| Crystal | Space group | Case | Method | Frequency of the most intense Raman mode in the 700–1400 cm⁻¹ range [cm-1] | Raman efficiency of the most intense line between 700 and 1400 cm⁻¹ [10⁻⁹ per cm and steradian] | Combined scattering efficiency of all Raman peaks from 700 to 1400 cm⁻¹ (longitudinal optical phonons omitted) [10⁻⁹ per cm and steradian] | Integrated intensity of the strongest Raman peak between 700 and 1400 cm⁻¹ relative to the whole spectrum [%] | Highest Γ-point phonon frequency without LO–TO splitting [cm-1] | lab value |
|---|---|---|---|---|---|---|---|---|---|
| NH4B9N9(BF3)(B2F7) | P1 | window: 700 1400 | r2SCAN meta-GGA | 1371 | 49.2 | 109.5 | 30 | 3498 | - |
| zirconium orthogermanate (ZrGeO4) | I41/amd | window: 700 1400 | DFT (PBEsol) | 881 | 169.4 | 349.7 | 20 | 881 | ZrGeO4 (I41/a): highest zone-centre phonon = 802 cm⁻¹ (powder, Raman spectroscopy) |